Computed values

Formula  Symmetry  System  Functional  Remark  Result  measured
SbNbTe5  Pm  -  PBE  -  mh* (harmonic average over directions) 0.408 mₑ  -
YCuSe2  P21/c  -3% biaxial strain in the (100) plane  PBEsol  -  mh* (harmonic average over directions) 0.347 mₑ; strain-induced change in total energy 17.04 meV/atom; half-trace of the in-plane stress tensor (compression negative) -4.589 GPa  -
WO3 (tungsten trioxide)  P4/nmm  -  r2SCAN  doubtful  mh* (harmonic average over directions) 1.627 mₑ  -
ZrS2 (zirconium disulfide)  P42/nmc  -  GLLB-SC  -  mh* (harmonic average over directions) 0.603 mₑ  -
Cd2Zn2SeSTe2  P3m1  -  optB88-vdW+U  -  mh* (harmonic average over directions) 0.203 mₑ  -
Hf3ZrO8  I-42m  on the lattice of Hf3TiO8  PBE  doubtful  mh* (harmonic average over directions) 1.240 mₑ  -
In2AlN3  P3m1  +2% biaxial strain in the (0001) plane, other dimensions held  PBEsol+D3  -  mh* (harmonic average over directions) 0.219 mₑ; strain-induced change in total energy 10.79 meV/atom; half-trace of the in-plane stress tensor (compression negative) 5.916 GPa  -
Ba2ZrTiO6  Pmm2  -  WC  doubtful  mh* (harmonic average over directions) 1.253 mₑ  -
MgTiO3 (magnesium titanate)  P4mm  -  PBEsol  doubtful  mh* (harmonic average over directions) 1.341 mₑ  -
rock-salt sodium bromide  -  -  r2SCAN  -  mh* (harmonic average over directions) 1.040 mₑ; m.p. 962.9 K  melting point 1020 K (CRC Handbook value)
TlBiSe2 (thallium bismuth selenide)  R-3m  at 3 GPa  r2SCAN  doubtful: the gap is so narrow that the bands may be inverted  mh* (harmonic average over directions) 0.095 mₑ  -
YScAl4N6  Cm  +0.75% biaxial strain in the (001) plane  PBE  -  mh* (harmonic average over directions) 0.501 mₑ; strain-induced change in total energy 0.843 meV/atom; half-trace of the in-plane stress tensor (compression negative) 1.876 GPa  -
Al3PAs2  Imm2  on the lattice of Ga3PAs2  LDA  -  mh* (harmonic average over directions) 0.277 mₑ; Voigt–Reuss–Hill shear modulus 45.01 GPa; polycrystalline Young's modulus (Hill) 114.1 GPa; Poisson's ratio (Voigt–Reuss–Hill average) 0.267; polycrystalline longitudinal sound velocity 6.461 km s⁻¹  -
LiHTaNbO6  R3  -  PBEsol  -  mh* (harmonic average over directions) 1.649 mₑ  -
SnGeSi2O8  Imm2  +0.5% uniaxial strain along [010]  r2SCAN  -  mh* (harmonic average over directions) 1.366 mₑ; strain-induced change in total energy 0.247 meV/atom; uniaxial stress (tension positive) 2.229 GPa  -
cubic CsPbBr3  Pm-3m  -0.8% uniaxial strain along [111]  PBE  -  mh* (harmonic average over directions) 0.180 mₑ; strain-induced change in total energy 0.106 meV/atom; uniaxial stress (tension positive) -0.099 GPa  unstrained CsPbBr3 (Pnma): hole mass 0.24 m_e (single crystal, angle-resolved photoelectron spectroscopy)